{"formula": "Ir5Cr", "sg": "P-62m, hexagonal", "xc": "r2SCAN", "heat of formation [eV/atom]": -0.06}
{"formula": "Bi2FeBa3O9", "sg": "P-3m1, trigonal", "xc": "PBEsol", "mean density of states in a window of roughly ±0.4 eV centred on EF [states/eV per atom]": 0.192, "near-EF spin polarization [%]": -41.73, "largest on-site spin moment [μ_B]": 2.649}
{"formula": "PdCoGe4", "sg": "R-3m, rhombohedral", "case": "(0001) in-plane biaxial strain of -2%", "xc": "HSE06", "mean density of states in a window of roughly ±0.2 eV centred on EF [states/eV per atom]": 0.232, "average in-plane stress (tensile positive) [GPa]": -4.270}
{"formula": "Ba2AlNbO6 (barium aluminum niobate)", "sg": "Fm-3m, cubic", "xc": "SOGGA", "shear modulus (VRH average) [GPa]": 106.1, "Young's modulus E in the Hill approximation [GPa]": 264.9, "C11 [GPa]": 281.6, "C12 [GPa]": 122.4, "C44 [GPa]": 128.6}
{"formula": "Ga2CoNb", "sg": "P4/mmm, tetragonal", "xc": "PBEsol", "C12 [GPa]": 127.6, "C13 [GPa]": 145.8, "C33 [GPa]": 231.9, "C44 [GPa]": 117.3, "largest on-site spin moment [μ_B]": 0.384, "ν (Hill average)": 0.311}
{"formula": "Zn2Au2Pd", "sg": "R-3m, rhombohedral", "case": "(0001) in-plane biaxial strain of -0.5%", "xc": "HSE06", "theoretical bandgap [eV]": 0.00}
{"formula": "scheelite-type barium tungstate", "case": "under 1.5 GPa", "xc": "PBEsol", "lowest q = 0 optical phonon frequency ν_opt (minus sign if imaginary) [cm^-1]": 57.53, "one-third of the trace of the high-frequency dielectric tensor": 3.613, "static refractive index n(0) averaged over directions": 1.901, "refractive index difference ne − no": 0.004, "measured": "BaWO4 (tetragonal, I41/a) at ambient pressure: refractive index = 1.84 (at 1064 nm)"}
{"formula": "In2BiGaS6", "sg": "Cm, monoclinic", "xc": "r²SCAN+rVV10", "directionally averaged hole effective mass (harmonic mean) [m0]": 0.852}
{"formula": "rhombohedral AlBiO3", "sg": "R3c, rhombohedral", "xc": "MACE-MPA-0 (machine-learned potential)", "atomic volume [Å3/atom]": 11.6}
{"formula": "AgPt2Zr", "sg": "I4/mmm, tetragonal", "xc": "HSE06", "lowest q = 0 optical phonon frequency ν_opt (minus sign if imaginary) [cm^-1]": 118.6}
{"formula": "Co2Al2Si", "sg": "P-3m1", "xc": "HISS", "atomic volume [Å3/atom]": 12.3}
{"formula": "Y2La3Al", "sg": "P4/mmm, tetragonal", "case": "constrained to the MgLa3Y2 lattice", "xc": "PBEsol", "mean nearest-neighbour distance [Å]": 3.427, "average distance from the Al site to its 12 nearest neighbors [Å]": 3.379}
{"formula": "WC-type zirconium monotelluride", "xc": "rSCAN", "atomic volume [Å3/atom]": 24.2, "measured": "volume = 23.68 Å³/atom (diffraction)"}
{"formula": "TiHf2S2Se4", "sg": "P3m1, trigonal", "case": "(0001) in-plane biaxial strain of -3%", "xc": "rev-vdW-DF2", "theoretical bandgap [eV]": 0.00}
{"formula": "VRbOBr3Cl", "sg": "P1, triclinic", "xc": "WC", "remark": "doubtful: it includes the strain energy of another functional's geometry", "heat of formation [eV/atom]": -1.49}
{"formula": "CaSWO6", "sg": "P3, trigonal", "xc": "HSE06", "theoretical bandgap [eV]": 4.46}
{"formula": "InPtTi", "sg": "P6_3/mmc, hexagonal", "xc": "TM", "atomic volume [Å3/atom]": 17.1}
{"formula": "InAu2Ni", "sg": "P4/mmm, tetragonal", "xc": "r2SCAN", "atomic volume [Å3/atom]": 16.6}
{"formula": "CoNi5Al2", "sg": "I4/mmm", "xc": "r2SCAN", "magnetic moment per atom [μB per atom]": 0.37}
{"formula": "Sc4Se3SCl4", "sg": "Fmm2, orthorhombic", "case": "(001) in-plane biaxial strain of -1%", "xc": "rVV10", "lowest q = 0 optical phonon frequency ν_opt (minus sign if imaginary) [cm^-1]": 79.20}
{"formula": "Pb3SnSe4", "sg": "R-3m", "xc": "PBEsol", "heat of formation [eV/atom]": -0.52}
{"formula": "Ca3SeTe2", "sg": "Immm, orthorhombic", "xc": "PBEsol", "polycrystalline transverse sound velocity [km/s]": 2.548, "Debye temperature derived from elastic moduli [K]": 273.1}
{"formula": "AlGa4In2N7", "sg": "Imm2, orthorhombic", "xc": "r2SCAN", "remark": "doubtful", "static dielectric constant ε0": 10.9}
{"formula": "AlMoSi", "sg": "P3_212, trigonal", "xc": "N12", "mean density of states in a window of roughly ±0.2 eV centred on EF [states/eV per atom]": 0.544}
{"formula": "CdPd", "sg": "Pnma, orthorhombic", "xc": "PBEsol", "lowest q = 0 optical phonon frequency ν_opt (minus sign if imaginary) [cm^-1]": 69.75}
{"formula": "GaIn5S8", "sg": "I-4, tetragonal", "xc": "PBEsol", "lowest q = 0 optical phonon frequency ν_opt (minus sign if imaginary) [cm^-1]": 17.56}
{"formula": "SnScTe", "sg": "P4/nmm, tetragonal", "xc": "HSE06", "remark": "doubtful: the cell may not be fully relaxed; without LO-TO splitting", "highest Γ-point phonon frequency [cm^-1]": 199}
{"formula": "TlPF6", "sg": "R-3m", "xc": "rVV10", "remark": "without LO-TO splitting", "highest Γ-point phonon frequency [cm^-1]": 735}
{"formula": "Ag2Zn2In2Se5S", "sg": "P1", "xc": "PBEsol", "remark": "doubtful: it relaxed to a cell whose proportions differ from the given one's by over 8%", "atomic volume [Å3/atom]": 24.9}
{"formula": "In3Pd2", "sg": "P-3m1, trigonal", "case": "(0001) in-plane biaxial strain of -2.4%", "xc": "HSE03", "atomic volume [Å3/atom]": 19.7}
{"formula": "AgCu2Sn", "sg": "Ama2", "xc": "PBEsol", "atomic volume [Å3/atom]": 15.4}
{"formula": "Sc3LaN4", "sg": "P-6m2, hexagonal", "case": "constrained to the YSc3N4 lattice", "xc": "PBEsol", "theoretical bandgap [eV]": 0.00}